Relaxed structures from a DFT study of Si on Sr's site in SrBi2Ta2O9 (Cmc21)

They can include metastable forms and reference structures, such as a clean host or a free molecule. Learned potentials proposed many of the starting structures, and made any amorphous part.

A periodic cell (Bi16O72SiSr7Ta16), relaxed in r2SCAN with forces of up to 0.17 eV/Å left:
112
Lattice="0 0 -11.1166 0 11.1055 -5.5583 12.5713 -2.7764 0" pbc="T T T"
O 10.557 8.577 -15.7
O 1.716 8.391 -15.415
O 6.293 8.411 -15.127
O 12.56 3.947 -14.109
O 8.609 4.528 -14.105
O 3.954 7.297 -14.127
Ta 10.462 4.172 -13.987
Ta 2.108 6.942 -14.004
Sr 0.014 9.637 -13.931
Bi 4.98 3.976 -13.495
Bi 7.529 6.75 -13.534
Bi 5.038 9.549 -13.528
O 10.538 8.201 -12.831
O 10.469 2.705 -12.748
O 1.761 2.793 -12.659
O 2.088 5.496 -12.73
O 10.859 5.478 -12.6
O 1.718 8.271 -12.619
O 6.298 2.68 -12.323
O 6.259 5.449 -12.318
O 6.274 8.204 -12.34
O 8.612 1.042 -11.356
O 8.62 6.574 -11.35
O 12.562 1.659 -11.25
O 3.952 3.817 -11.348
O 12.562 7.154 -11.275
O 3.951 9.359 -11.337
Ta 10.488 1.336 -11.222
Ta 2.076 4.125 -11.207
Sr 0.01 6.947 -11.194
Ta 10.471 6.946 -11.215
Ta 2.102 9.728 -11.214
Bi 7.495 -1.24 -10.794
Bi 5.059 1.564 -10.754
Bi 7.548 4.334 -10.752
Bi 5.012 7.112 -10.775
Si 12.306 -1.953 -10.683
O 10.433 2.92 -9.995
O 2.105 5.674 -9.961
O 10.435 8.465 -10.032
O 2.388 0.064 -9.941
O 10.854 5.653 -9.806
O 1.702 8.405 -9.823
O 10.719 0.155 -9.723
O 1.855 2.899 -9.747
O 6.27 0.078 -9.56
O 6.269 5.654 -9.566
O 6.302 8.394 -9.554
O 6.313 2.869 -9.54
O 0.025 1.007 -8.924
O 8.563 -1.139 -8.474
Ta 2.194 1.401 -8.477
O 12.552 3.937 -8.517
Sr 0.013 4.165 -8.461
Ta 10.471 4.151 -8.476
O 8.63 4.577 -8.518
O 3.933 7.356 -8.501
Ta 10.383 -1.357 -8.432
O 4.021 1.746 -8.421
Ta 2.089 6.964 -8.441
Sr 0.012 9.746 -8.412
Bi 7.507 6.77 -8.029
Bi 5.023 9.534 -8.011
Bi 7.515 1.229 -7.946
Bi 5.019 3.981 -7.94
O 10.423 8.152 -7.277
O 2.013 -0.07 -7.192
O 10.449 2.669 -7.214
O 2.095 5.47 -7.188
O 10.942 -0.127 -7.064
O 1.62 2.673 -7.077
O 10.915 5.512 -7.004
O 1.63 8.303 -7.026
O 6.27 -0.104 -6.771
O 6.315 2.691 -6.751
O 6.266 5.472 -6.773
O 6.312 8.259 -6.788
O 8.651 0.955 -5.807
O 12.557 1.634 -5.766
O 3.922 3.748 -5.815
O 4.005 9.3 -5.791
Ta 10.498 1.375 -5.657
Ta 2.072 4.123 -5.676
O 8.566 6.628 -5.681
Ta 10.379 6.884 -5.707
Ta 2.197 9.722 -5.657
Sr 0.018 1.35 -5.609
Sr 0.013 6.912 -5.625
O 0.028 10.222 -5.491
Bi 7.58 -1.204 -5.168
Bi 7.503 4.305 -5.162
Bi 5.034 7.093 -5.197
Bi 4.994 1.535 -5.138
O 2.119 0.093 -4.413
O 10.442 2.868 -4.431
O 2.099 5.608 -4.409
O 10.882 0.065 -4.285
O 1.689 2.823 -4.291
O 10.842 5.662 -4.269
O 6.279 0.073 -3.982
O 6.281 2.857 -3.987
O 6.243 5.626 -3.985
O 12.569 -1.629 -3.047
O 8.64 -1.014 -3.012
O 3.926 1.758 -3.007
Ta 10.51 -1.378 -2.847
Ta 2.054 1.405 -2.823
Sr 0.005 4.166 -2.824
Bi 7.584 1.21 -2.383
O 2.164 -0.143 -1.663
O 10.785 0.012 -1.551
O 6.263 -0.082 -1.211

A periodic cell (Bi16O72SiSr7Ta16, charge +1, atomic moments summing to 0.5 μB), relaxed in r2SCAN with forces of up to 0.42 eV/Å left:
112
Lattice="0 0 -11.1166 0 11.1055 -5.5583 12.5713 -2.7764 0" pbc="T T T"
O 10.553 8.62 -15.732
O 1.698 8.412 -15.418
O 6.301 8.406 -15.137
O 12.559 3.959 -14.108
O 8.621 4.533 -14.109
O 3.953 7.297 -14.141
Ta 10.47 4.169 -13.982
Ta 2.112 6.939 -14.01
Sr 0.034 9.607 -13.887
Bi 4.98 3.984 -13.51
Bi 7.525 6.748 -13.539
Bi 5.048 9.554 -13.548
O 10.55 8.194 -12.861
O 10.476 2.672 -12.771
O 2.086 5.486 -12.734
O 1.729 2.757 -12.622
O 10.858 5.466 -12.588
O 1.734 8.263 -12.612
O 6.302 2.688 -12.325
O 6.254 5.458 -12.32
O 6.278 8.214 -12.345
O 8.629 1.026 -11.387
O 3.952 3.822 -11.361
O 8.621 6.589 -11.361
O 12.563 7.149 -11.272
O 3.961 9.373 -11.342
Ta 10.499 1.318 -11.232
O 12.565 1.652 -11.241
Ta 2.082 4.125 -11.204
Sr 0.025 6.942 -11.187
Ta 10.473 6.94 -11.209
Ta 2.114 9.728 -11.211
Bi 7.466 -1.24 -10.832
Bi 5.065 1.561 -10.777
Bi 7.541 4.331 -10.761
Bi 5.009 7.109 -10.803
Si 12.172 -2.059 -10.538
O 10.432 2.898 -9.999
O 10.439 8.474 -10.04
O 2.401 0.07 -9.938
O 2.102 5.664 -9.947
O 1.857 2.878 -9.754
O 10.839 5.651 -9.805
O 1.716 8.404 -9.824
O 10.742 0.116 -9.729
O 6.272 0.084 -9.572
O 6.259 5.656 -9.576
O 6.3 8.389 -9.563
O 6.309 2.87 -9.544
O 0.026 1.009 -8.964
Ta 2.239 1.403 -8.473
O 12.546 3.951 -8.517
Ta 10.464 4.126 -8.492
Sr 0.022 4.171 -8.455
O 8.628 4.565 -8.526
O 3.937 7.351 -8.491
Ta 10.331 -1.325 -8.38
O 8.526 -1.127 -8.41
O 4.048 1.737 -8.384
Ta 2.096 6.969 -8.435
Sr 0.018 9.736 -8.425
Bi 7.497 6.776 -8.061
Bi 7.495 1.251 -7.954
Bi 5.02 9.537 -8.039
Bi 5.018 4.002 -7.944
O 10.421 8.145 -7.274
O 1.997 -0.069 -7.196
O 10.449 2.657 -7.219
O 2.08 5.477 -7.178
O 1.623 2.67 -7.08
O 10.931 -0.128 -7.041
O 10.9 5.498 -6.999
O 1.634 8.317 -7.018
O 6.258 -0.087 -6.769
O 6.264 5.483 -6.785
O 6.323 8.277 -6.802
O 6.31 2.708 -6.746
O 8.648 0.967 -5.793
O 12.551 1.623 -5.759
O 3.921 3.76 -5.816
O 4.031 9.313 -5.775
Ta 2.071 4.121 -5.675
O 8.543 6.63 -5.674
Ta 10.344 6.843 -5.74
Ta 2.24 9.725 -5.657
Sr 0.028 1.353 -5.592
Ta 10.493 1.392 -5.639
Sr 0.024 6.904 -5.63
O 0.03 10.329 -5.532
Bi 7.573 -1.19 -5.19
Bi 7.495 4.285 -5.173
Bi 5.045 7.082 -5.204
Bi 4.984 1.54 -5.145
O 2.126 0.093 -4.409
O 10.444 2.902 -4.447
O 2.091 5.611 -4.41
O 10.878 0.087 -4.253
O 1.694 2.827 -4.279
O 10.861 5.706 -4.264
O 6.266 0.065 -3.983
O 6.282 2.85 -3.988
O 6.241 5.616 -3.993
O 8.644 -0.998 -2.991
O 0.004 1.133 -3.029
O 3.929 1.773 -2.998
Ta 10.506 -1.384 -2.854
Ta 2.062 1.402 -2.818
Sr 0.019 4.165 -2.82
Bi 7.583 1.217 -2.406
O 2.183 -0.141 -1.657
O 10.853 -0.065 -1.491
O 6.256 -0.069 -1.222

A periodic cell (Bi16O72SiSr7Ta16, charge +2), relaxed in r2SCAN with forces of up to 0.27 eV/Å left:
112
Lattice="0 0 -11.1166 0 11.1055 -5.5583 12.5713 -2.7764 0" pbc="T T T"
O 10.278 8.367 -15.455
O 1.71 8.508 -15.376
O 6.327 8.379 -15.177
O 0.037 6.735 -14.153
O 8.649 4.543 -14.147
O 3.935 7.333 -14.096
Ta 10.5 4.214 -14.045
Ta 2.09 6.916 -13.99
Sr 12.557 6.973 -14.005
Bi 4.876 3.922 -13.599
Bi 7.532 6.749 -13.594
Bi 5.005 9.524 -13.593
O 2.043 5.33 -12.846
O 10.772 8.357 -12.753
O 10.579 2.797 -12.707
O 10.897 5.569 -12.677
O 1.707 8.222 -12.574
O 6.294 2.72 -12.392
O 6.283 8.235 -12.386
O 6.23 5.485 -12.33
O 1.308 2.056 -11.929
O 3.826 3.689 -11.581
O 3.945 9.451 -11.464
O 8.575 1.189 -11.43
O 8.643 6.691 -11.448
Ta 10.478 6.985 -11.255
Ta 10.409 1.386 -11.243
Sr 12.52 4.182 -11.197
O 0.055 4.393 -11.19
Ta 2.089 9.695 -11.233
O 0.043 9.917 -11.191
Ta 2.033 4.146 -11.13
Bi 7.449 -1.291 -10.895
Bi 5.076 1.515 -10.94
Bi 5.076 7.051 -10.886
Si 0.829 0.933 -10.796
Bi 7.487 4.271 -10.842
O 2.293 0.312 -10.192
O 2.223 5.735 -10.069
O 10.451 8.435 -9.966
O 10.478 2.895 -9.942
O 10.81 5.64 -9.864
O 10.601 0.145 -9.777
O 1.835 8.464 -9.778
O 6.288 0.064 -9.635
O 6.262 2.856 -9.632
O 6.27 5.626 -9.611
O 6.313 8.37 -9.623
O 2.113 3.095 -9.525
O 0.191 1.322 -9.324
O 0.05 6.755 -8.584
Ta 10.336 -1.337 -8.519
Sr 12.539 1.386 -8.454
Ta 10.474 4.209 -8.461
O 8.632 4.552 -8.47
Ta 2.126 6.906 -8.45
Sr 12.55 6.942 -8.449
O 3.959 7.329 -8.396
O 8.543 -1.106 -8.32
Ta 2.275 1.486 -8.331
O 4.085 1.619 -8.202
Bi 7.516 1.199 -8.074
Bi 7.543 6.711 -8.07
Bi 5.044 9.476 -8.127
Bi 5 3.999 -7.981
O 1.91 -0.112 -7.308
O 2.078 5.391 -7.251
O 10.559 2.747 -7.156
O 10.367 8.233 -7.213
O 10.97 -0.056 -7.113
O 10.967 5.581 -7.053
O 1.661 8.22 -6.971
O 1.628 2.607 -6.94
O 6.253 -0.053 -6.8
O 6.322 2.683 -6.812
O 6.258 5.458 -6.813
O 6.345 8.274 -6.814
O 3.919 3.752 -5.86
O 8.645 0.994 -5.84
O 8.578 6.552 -5.774
Ta 10.481 1.351 -5.703
Sr 12.544 4.101 -5.66
O 0.041 4.373 -5.688
Ta 10.352 6.978 -5.694
O 4.068 9.337 -5.722
Ta 2.267 9.592 -5.747
O 0.166 10.608 -5.72
Sr 12.517 -1.416 -5.586
Ta 2.081 4.147 -5.596
Bi 5.063 1.478 -5.376
Bi 7.574 -1.234 -5.254
Bi 7.517 4.259 -5.198
Bi 5.072 7.036 -5.242
O 2.179 0.199 -4.47
O 2.176 5.73 -4.497
O 10.481 2.827 -4.391
O 10.955 5.654 -4.356
O 10.847 0.049 -4.297
O 6.26 0.037 -4.056
O 6.264 2.783 -4.054
O 1.766 2.951 -4.067
O 6.272 5.605 -4.047
O 8.608 -0.989 -3.018
O 0.008 1.16 -3.026
Ta 2.036 1.276 -2.859
Sr 12.474 1.412 -2.851
Ta 10.458 -1.352 -2.849
O 3.809 1.876 -2.653
Bi 7.545 1.221 -2.528
O 2.257 -0.335 -1.822
O 10.803 0.021 -1.525
O 6.25 -0.049 -1.273

A periodic cell (Bi36O162SiSr17Ta36, charge +2), relaxed in r2SCAN:
252
Lattice="12.5713 8.3291 0 12.5713 -8.3291 0 0 0 -16.6749" pbc="T T T"
Si 13.414 -7.386 -16.352
Bi 5.089 1.513 -16.45
Bi 19.998 1.487 -16.409
Bi 7.554 -1.23 -16.323
Bi 17.552 -1.237 -16.311
Bi 7.469 4.326 -16.332
Bi 17.65 4.311 -16.301
O 2.311 0.318 -15.738
O 14.777 -2.584 -15.639
O 14.681 2.927 -15.573
O 10.456 -2.656 -15.541
O 10.486 2.878 -15.506
O 10.975 5.677 -15.453
O 10.869 0.081 -15.393
O 14.287 0.109 -15.353
O 22.877 0.057 -15.433
O 14.237 5.741 -15.395
O 10.598 -5.404 -15.289
O 14.703 -5.231 -15.084
O 6.363 -2.718 -15.114
O 18.776 -2.715 -15.103
O 6.29 0.081 -15.143
O 18.836 0.079 -15.137
O 18.849 2.831 -15.11
O 6.263 2.854 -15.139
O 12.78 -6.995 -14.873
O 8.655 4.617 -14.169
O 16.507 4.596 -14.164
O 12.595 -1.641 -14.118
O 8.623 -0.999 -14.116
O 16.521 -0.997 -14.087
O 12.594 3.959 -14.106
Sr 12.546 -4.182 -13.999
Ta 10.469 -1.375 -14.024
Ta 14.665 -1.358 -13.992
Sr 12.566 1.42 -13.984
Ta 22.896 1.443 -14.03
Ta 10.488 4.222 -14.03
Ta 14.666 4.191 -14.006
Sr 12.56 6.991 -13.982
Ta 2.292 1.498 -13.891
O 21.103 1.64 -13.825
O 4.102 1.609 -13.749
Bi 7.538 1.215 -13.565
Bi 7.519 -4.329 -13.52
Bi 17.621 -4.315 -13.514
Bi 5.048 -1.54 -13.545
Bi 20.089 -1.533 -13.549
Bi 17.566 1.211 -13.526
O 14.687 -2.912 -12.808
O 1.902 -0.077 -12.84
O 14.711 2.709 -12.772
O 10.481 -2.847 -12.745
O 23.342 0.017 -12.736
O 10.472 2.771 -12.728
O 10.903 5.559 -12.652
O 10.984 -5.629 -12.636
O 14.275 -0.07 -12.594
O 10.887 -0.029 -12.634
O 14.272 5.514 -12.614
O 14.188 -5.684 -12.533
O 6.309 -2.857 -12.339
O 18.839 -2.852 -12.331
O 6.29 -0.07 -12.334
O 18.853 -0.069 -12.329
O 6.359 2.731 -12.307
O 18.786 2.727 -12.307
O 21.219 -1.635 -11.455
O 8.657 -4.572 -11.377
O 16.494 -4.568 -11.355
O 3.948 -1.656 -11.435
O 12.591 -3.893 -11.286
O 8.635 1.033 -11.346
O 16.514 1.017 -11.346
O 12.591 1.662 -11.317
Ta 10.495 -4.18 -11.24
Ta 14.657 -4.142 -11.204
Ta 2.094 -1.377 -11.223
Sr 12.557 -1.374 -11.197
Ta 23.066 -1.359 -11.247
Ta 10.475 1.398 -11.242
Ta 14.666 1.392 -11.211
Sr 12.569 4.194 -11.194
O 12.595 7.144 -11.19
Sr 12.554 -6.967 -11.113
Bi 5.053 1.571 -10.797
Bi 20.09 1.561 -10.782
Bi 17.621 4.334 -10.758
Bi 7.553 -1.195 -10.747
Bi 17.594 -1.192 -10.739
Bi 7.523 4.335 -10.748
O 10.444 -2.7 -9.959
O 14.727 -2.637 -10.001
O 23.014 0.106 -9.957
O 2.147 0.161 -10.016
O 14.715 2.899 -9.975
O 10.877 0.069 -9.851
O 10.474 2.856 -9.934
O 10.805 5.626 -9.861
O 10.876 -5.484 -9.831
O 14.286 -5.431 -9.774
O 14.282 0.096 -9.812
O 14.372 5.656 -9.817
O 6.296 -2.659 -9.569
O 18.846 -2.663 -9.559
O 6.289 0.116 -9.557
O 6.302 2.894 -9.564
O 18.84 2.893 -9.568
O 18.863 0.109 -9.547
O 12.572 -7.171 -8.515
O 12.576 -1.621 -8.543
O 8.63 -0.975 -8.54
O 16.514 -0.989 -8.513
O 3.958 1.799 -8.5
O 21.182 1.797 -8.54
O 12.591 3.984 -8.549
O 8.612 4.541 -8.502
O 16.543 4.557 -8.473
Ta 10.456 -6.913 -8.444
Ta 14.686 -6.908 -8.438
Sr 12.564 -4.15 -8.387
Ta 10.482 -1.361 -8.45
Ta 14.668 -1.381 -8.425
Sr 12.562 1.429 -8.422
Ta 10.462 4.204 -8.445
Ta 14.692 4.177 -8.434
Sr 12.572 6.95 -8.424
Bi 7.55 -4.354 -7.983
Bi 17.567 -4.336 -7.983
Bi 5.016 -1.573 -7.977
Bi 20.105 -1.571 -7.956
Bi 7.555 1.212 -8.001
Bi 17.587 1.205 -7.961
O 14.671 -2.882 -7.197
O 10.479 -2.823 -7.153
O 2.12 -0.1 -7.213
O 23.029 -0.054 -7.164
O 14.671 2.687 -7.192
O 10.864 -5.581 -7.058
O 10.881 -0.024 -7.063
O 10.499 2.739 -7.147
O 10.886 5.532 -7.065
O 14.267 -5.641 -6.987
O 14.254 -0.06 -7.031
O 14.278 5.497 -7.021
O 6.308 -2.853 -6.781
O 18.832 -2.882 -6.769
O 6.263 -0.053 -6.763
O 18.856 -0.098 -6.758
O 6.281 2.681 -6.79
O 18.834 2.703 -6.768
O 16.51 -4.569 -5.782
O 8.607 -4.536 -5.769
O 3.953 -1.753 -5.772
O 21.193 -1.776 -5.765
O 8.627 1.021 -5.763
O 16.517 1.01 -5.777
Ta 10.452 -4.177 -5.659
O 12.579 -3.937 -5.696
Ta 23.032 -1.376 -5.66
Ta 10.473 1.398 -5.656
Ta 14.663 1.357 -5.66
O 12.58 1.643 -5.698
Ta 14.674 6.933 -5.682
O 12.587 7.21 -5.712
Sr 12.539 -6.934 -5.641
Ta 14.661 -4.194 -5.614
Sr 12.565 -1.402 -5.628
Sr 12.559 4.172 -5.645
Bi 5.061 1.559 -5.294
Bi 17.623 4.319 -5.257
Bi 7.559 -1.204 -5.216
Bi 17.579 -1.219 -5.204
Bi 20.102 1.558 -5.163
Bi 7.526 4.334 -5.199
O 14.718 -2.631 -4.458
O 10.454 -2.707 -4.37
O 23.024 0.08 -4.379
O 2.172 0.176 -4.432
O 10.451 2.865 -4.351
O 14.714 2.911 -4.433
O 10.843 -5.501 -4.274
O 10.863 0.056 -4.28
O 10.876 5.615 -4.278
O 14.312 0.085 -4.23
O 14.287 5.674 -4.229
O 14.3 -5.403 -4.1
O 6.309 -2.692 -4.035
O 18.853 -2.665 -4.033
O 6.265 0.069 -3.998
O 18.845 0.076 -3.972
O 6.279 2.821 -4.012
O 18.814 2.862 -4.003
O 12.579 -7.174 -3.026
O 12.578 -1.608 -2.982
O 8.61 -1.013 -2.992
O 21.186 1.765 -2.99
O 12.585 3.958 -2.96
Sr 12.483 -4.134 -2.851
Ta 10.462 -1.359 -2.885
Ta 14.664 -1.423 -2.862
O 16.519 -1.036 -2.917
Ta 2.03 1.286 -2.859
Sr 12.569 1.395 -2.857
Ta 10.48 4.218 -2.869
Ta 14.679 4.153 -2.925
O 8.634 4.593 -2.944
O 16.507 4.595 -2.941
Sr 12.539 6.964 -2.875
Ta 10.466 -6.913 -2.842
O 3.802 1.901 -2.708
Bi 5.077 -1.576 -2.511
Bi 20.036 -1.583 -2.466
Bi 7.528 1.244 -2.467
Bi 17.461 -4.369 -2.424
Bi 7.545 -4.324 -2.436
Bi 17.54 1.204 -2.422
O 2.289 -0.318 -1.805
O 14.606 -3.038 -1.724
O 14.681 2.663 -1.668
O 10.537 -2.811 -1.586
O 22.955 -0.096 -1.628
O 10.492 2.765 -1.576
O 10.831 -5.559 -1.503
O 10.853 -0.016 -1.51
O 10.942 5.588 -1.467
O 14.288 -0.122 -1.448
O 14.227 5.467 -1.419
O 6.326 -2.843 -1.247
O 18.778 -2.835 -1.201
O 6.255 -0.03 -1.222
O 18.859 -0.038 -1.19
O 6.28 2.707 -1.247
O 18.829 2.686 -1.232
O 13.896 -6.275 -0.821
O 16.414 -4.634 -0.432
O 8.579 -4.451 -0.29
O 16.518 1.032 -0.225
O 8.612 1.056 -0.216
O 12.583 1.614 -0.193
Ta 14.836 6.826 -0.193
O 12.758 7.831 -0.16
Ta 10.419 -4.197 -0.11
O 12.616 -3.958 -0.052
O 4.067 -1.774 -0.115
O 21.134 -1.738 -0.139
Sr 12.533 -1.382 -0.075
Ta 22.911 -1.338 -0.1
Ta 10.452 1.391 -0.108
Ta 14.664 1.381 -0.106
Sr 12.55 4.107 -0.086
Ta 14.611 -4.16 -0.006

A periodic cell (Bi36O162SiSr17Ta36), relaxed in r2SCAN:
252
Lattice="12.5713 8.3291 0 12.5713 -8.3291 0 0 0 -16.6749" pbc="T T T"
O 12.618 7.453 -16.583
Bi 20.053 1.505 -16.356
Bi 7.573 -1.229 -16.297
Bi 17.573 -1.242 -16.304
Bi 5.079 1.518 -16.329
Bi 7.498 4.317 -16.292
Bi 17.641 4.319 -16.316
Si 12.322 -7.493 -16.237
O 23.131 0.247 -15.673
O 10.44 -2.648 -15.56
O 14.687 -2.669 -15.544
O 2.42 0.067 -15.486
O 10.463 2.884 -15.53
O 14.68 2.853 -15.505
O 10.874 0.079 -15.38
O 14.264 0.064 -15.392
O 14.296 5.62 -15.4
O 10.856 5.663 -15.372
O 10.693 -5.399 -15.259
O 14.466 -5.431 -15.289
O 6.338 -2.712 -15.105
O 18.804 -2.706 -15.102
O 6.289 0.072 -15.106
O 18.843 0.073 -15.124
O 6.304 2.847 -15.104
O 18.852 2.831 -15.106
O 12.616 -7.312 -14.484
O 12.569 -1.643 -14.085
O 8.624 -1.006 -14.104
O 16.518 -1.011 -14.118
O 12.57 3.954 -14.083
O 8.613 4.541 -14.109
O 16.54 4.533 -14.116
Sr 12.585 -4.183 -14.018
Ta 10.477 -1.397 -14.026
Ta 14.669 -1.396 -14.028
Ta 2.209 1.396 -14.014
Sr 12.576 1.401 -13.977
Ta 22.954 1.412 -13.976
O 21.13 1.601 -13.968
Ta 10.458 4.166 -14.001
Ta 14.697 4.171 -14.011
O 4.034 1.717 -13.917
Sr 12.591 6.861 -13.921
Bi 17.602 -4.354 -13.499
Bi 7.523 -4.335 -13.514
Bi 5.057 -1.56 -13.526
Bi 20.09 -1.566 -13.523
Bi 7.564 1.201 -13.506
Bi 17.593 1.208 -13.524
O 10.46 -2.904 -12.777
O 14.685 -2.885 -12.76
O 23.149 -0.13 -12.809
O 10.448 2.677 -12.756
O 1.995 -0.076 -12.733
O 14.688 2.695 -12.737
O 10.962 -5.693 -12.608
O 14.19 -5.666 -12.618
O 10.871 -0.076 -12.608
O 14.274 -0.065 -12.618
O 10.86 5.466 -12.589
O 14.3 5.485 -12.603
O 6.32 -2.878 -12.332
O 18.833 -2.874 -12.314
O 6.284 -0.095 -12.321
O 18.858 -0.096 -12.33
O 6.335 2.695 -12.303
O 18.821 2.688 -12.316
O 8.659 -4.602 -11.378
O 16.495 -4.588 -11.366
O 3.966 -1.725 -11.363
O 21.19 -1.724 -11.362
O 12.567 -3.916 -11.315
O 8.626 1 -11.326
O 16.522 1.003 -11.326
O 12.57 1.632 -11.312
Sr 12.593 -6.999 -11.15
Ta 10.497 -4.18 -11.23
Ta 14.649 -4.196 -11.243
Sr 12.58 -1.396 -11.214
Ta 10.482 1.364 -11.227
Ta 14.673 1.365 -11.23
Sr 12.582 4.156 -11.185
Ta 10.472 6.919 -11.223
Ta 14.686 6.926 -11.222
O 12.573 7.128 -11.248
Bi 5.043 1.55 -10.759
Bi 20.107 1.549 -10.758
Bi 7.559 -1.208 -10.718
Bi 17.593 -1.213 -10.726
Bi 7.533 4.329 -10.731
Bi 17.613 4.327 -10.726
O 10.437 -2.703 -9.981
O 14.685 -2.718 -9.968
O 2.13 0.081 -9.958
O 23.024 0.114 -10.01
O 10.465 2.857 -9.963
O 14.679 2.841 -9.948
O 10.893 -5.493 -9.833
O 14.262 -5.507 -9.837
O 14.262 0.044 -9.842
O 10.883 0.053 -9.833
O 10.831 5.62 -9.818
O 14.315 5.604 -9.83
O 18.851 2.869 -9.553
O 6.306 -2.682 -9.544
O 18.842 -2.682 -9.54
O 6.279 0.096 -9.54
O 18.866 0.096 -9.543
O 6.298 2.87 -9.548
O 8.633 -1.003 -8.555
O 16.514 -1.011 -8.554
O 21.197 1.772 -8.557
O 12.575 -7.203 -8.522
Ta 10.473 -6.932 -8.452
O 12.567 -1.643 -8.53
O 3.956 1.776 -8.547
O 12.575 3.937 -8.527
O 8.611 4.529 -8.521
O 16.541 4.519 -8.538
Sr 12.581 -4.161 -8.412
Ta 10.48 -1.383 -8.442
Ta 14.667 -1.383 -8.444
Ta 2.112 1.4 -8.443
Sr 12.58 1.406 -8.424
Ta 10.463 4.173 -8.434
Ta 14.687 4.174 -8.436
Sr 12.581 6.928 -8.414
Bi 7.558 -4.359 -7.95
Bi 17.59 -4.356 -7.954
Bi 17.608 1.217 -7.953
Bi 5.038 -1.57 -7.944
Bi 20.113 -1.572 -7.947
Bi 7.534 1.219 -7.95
O 10.454 -2.865 -7.19
O 14.683 -2.857 -7.179
O 2.129 -0.082 -7.18
O 23.022 -0.108 -7.219
O 10.459 2.685 -7.179
O 14.686 2.698 -7.164
O 10.873 -5.615 -7.064
O 14.272 -5.604 -7.063
O 14.27 -0.052 -7.056
O 14.288 5.494 -7.051
O 10.876 -0.059 -7.049
O 10.872 5.48 -7.04
O 6.309 -2.886 -6.76
O 18.837 -2.881 -6.758
O 6.285 -0.111 -6.767
O 18.854 -0.113 -6.768
O 6.299 2.687 -6.758
O 18.848 2.68 -6.764
O 8.627 -4.57 -5.769
O 16.521 -4.556 -5.769
O 3.958 -1.78 -5.759
O 21.196 -1.778 -5.765
O 8.627 1.004 -5.755
O 12.577 7.18 -5.752
Ta 10.48 -4.189 -5.654
Ta 14.669 -4.188 -5.651
O 12.57 -3.918 -5.745
Ta 2.113 -1.383 -5.654
Ta 23.043 -1.383 -5.66
O 16.519 1.004 -5.746
Ta 10.478 1.37 -5.663
O 12.57 1.651 -5.736
Sr 12.577 -6.951 -5.649
Sr 12.578 -1.402 -5.635
Ta 14.668 1.382 -5.648
Sr 12.583 4.176 -5.642
Bi 7.555 -1.205 -5.184
Bi 17.579 -1.203 -5.2
Bi 7.519 4.321 -5.2
Bi 17.628 4.32 -5.192
Bi 4.995 1.57 -5.13
Bi 20.157 1.566 -5.136
O 10.442 -2.686 -4.405
O 14.696 -2.69 -4.399
O 2.127 0.085 -4.4
O 23.025 0.109 -4.44
O 10.443 2.879 -4.388
O 14.681 2.863 -4.365
O 10.875 -5.496 -4.288
O 14.274 -5.5 -4.287
O 10.885 0.07 -4.273
O 14.256 0.059 -4.278
O 14.265 5.62 -4.262
O 10.883 5.639 -4.249
O 6.315 -2.69 -4
O 18.837 -2.673 -4.008
O 6.273 0.081 -3.973
O 18.873 0.066 -3.973
O 6.295 2.864 -3.975
O 18.855 2.853 -3.98
O 12.576 -7.176 -3.048
O 12.569 -1.634 -2.97
O 8.627 -0.983 -2.981
O 16.514 -0.984 -2.983
O 21.215 1.733 -3.016
O 3.929 1.768 -3.008
O 8.64 4.595 -2.952
Ta 10.477 -1.384 -2.875
Ta 14.665 -1.386 -2.875
Sr 12.578 1.411 -2.865
O 12.562 3.949 -2.945
Ta 10.475 4.181 -2.9
Ta 14.663 4.212 -2.863
O 16.508 4.579 -2.943
Sr 12.584 6.982 -2.858
Ta 10.52 -6.935 -2.841
Ta 14.628 -6.931 -2.831
Sr 12.568 -4.173 -2.839
Bi 20.052 -1.561 -2.484
Bi 7.602 -4.353 -2.375
Bi 17.547 -4.351 -2.367
Bi 5.066 -1.584 -2.442
Bi 7.553 1.205 -2.407
Bi 17.578 1.21 -2.42
O 23.011 -0.153 -1.681
O 10.783 -5.524 -1.568
O 14.329 -5.533 -1.555
O 10.473 -2.816 -1.596
O 14.666 -2.818 -1.594
O 2.175 -0.122 -1.637
O 10.459 2.731 -1.605
O 14.668 2.739 -1.589
O 10.883 -0.025 -1.507
O 14.256 -0.027 -1.51
O 14.206 5.55 -1.463
O 10.92 5.54 -1.439
O 6.341 -2.874 -1.223
O 18.827 -2.857 -1.217
O 6.27 -0.075 -1.19
O 18.859 -0.071 -1.206
O 6.291 2.68 -1.198
O 18.854 2.672 -1.213
O 16.526 -4.522 -0.259
O 8.615 -4.526 -0.248
O 4.013 -1.822 -0.212
O 8.627 1.008 -0.212
O 16.514 1.014 -0.227
O 12.568 1.64 -0.176
Ta 10.488 -4.221 -0.094
Ta 14.648 -4.229 -0.098
O 12.567 -3.928 -0.126
O 21.14 -1.692 -0.075
Ta 2.212 -1.374 -0.084
Sr 12.568 -1.409 -0.094
Ta 22.951 -1.434 -0.126
Ta 10.478 1.377 -0.111
Ta 14.666 1.372 -0.112
Sr 12.583 4.135 -0.062
